r²SCAN with spin–orbit coupling run on RbCaBr2F [P4/mmm] finished: r2SCAN gap with the coupling = 5.32 eV
r²SCAN with spin–orbit coupling run on C16H8F6 [C2/c, No. 15] finished: r2SCAN gap with the coupling = 3.37 eV
r²SCAN with spin–orbit coupling run on C21H13BF2N2S [P-1, No. 2] finished: r2SCAN gap with the coupling = 1.57 eV
r²SCAN with spin–orbit coupling run on ordered Ba0.25Sr0.75TiO3 [P4/mmm, No. 123] finished: r2SCAN gap with the coupling = 2.21 eV; vs measured: Ba0.25Sr0.75TiO3 (alloy, Pm-3m): band gap 3.4 eV (film, UV-vis spectrophotometry)